Task: estimate the PBE result for cubic NiK2F6 [Fm-3m, no. 225].
Answer: ΔHf -2.22 eV atom⁻¹
As measured, it has a formation enthalpy of -1963 kJ/mol (at 298 K, by solution calorimetry).

Task: estimate the PBEsol result for monoclinic CrMgSi [C2, no. 5].
Answer: ΔHf 0.08 eV atom⁻¹